Computed values

We ran r²SCAN+rVV10 on Ca2Cl3F (space group C2/c) and found that its volume is 21.1 Å³/atom.
When ferrous dititanate (space group C2/c, No. 15) is calculated with r²SCAN+U, the volume is 10.8 Å³/atom. Experiment gives FeTi2O5 (Cmcm) a volume of 11.62 Å³/atom (diffraction).
When BaAgSn3 (space group I4mm, No. 107) is calculated with r²SCAN+rVV10, the volume is 28.5 Å³/atom.
We ran DFT-r2SCAN on TiIrSi (space group Pnma, No. 62) and found that its volume is 14.5 Å³/atom.
When Ba3Ge2S7 (space group P21/c, No. 14) is calculated with r²SCAN+rVV10, the volume is 27.0 Å³/atom.
We ran DFT-r2SCAN on Mg2Mn3O8 (space group C2/m, No. 12) and found that its volume is 10.0 Å³/atom.
We ran r²SCAN+rVV10 on NiPTe3 (space group C2/m) and found that its volume is 26.5 Å³/atom.
We ran DFT-r2SCAN on BaZnS2 (space group Pnma, No. 62) and found that its volume is 24.9 Å³/atom.
We ran DFT-r2SCAN on Sr2PdIn3 (space group Cm) and found that its volume is 27.7 Å³/atom.
We ran HSEsol on Cu8Be15InGa8Te32 (space group P-4) and found that its volume is 24.7 Å³/atom.
We ran DFT-r2SCAN on NaPd3O4 (space group Pm-3n, No. 223) and found that its volume is 11.4 Å³/atom.
When SrGeSe2 (space group P21/c, No. 14) is calculated with r²SCAN+rVV10, the volume is 27.4 Å³/atom.
We ran DFT-r2SCAN on BaLaCuS3 (space group Cmcm, No. 63) and found that its volume is 25.3 Å³/atom.
When ordered GaSe0.5S0.5 (space group P-3m1, No. 164) is calculated with r²SCAN+D4, the volume is 23.1 Å³/atom.
When AgBi3 (space group Cmcm, No. 63) is calculated with rev-vdW-DF2, the volume is 28.6 Å³/atom.
When dichromium pentafluoride (space group C2/c, No. 15) is calculated with r²SCAN+U, the volume is 12.8 Å³/atom. As measured, Cr2F5 (C2/c) has a volume of 12.87 Å³/atom (diffraction).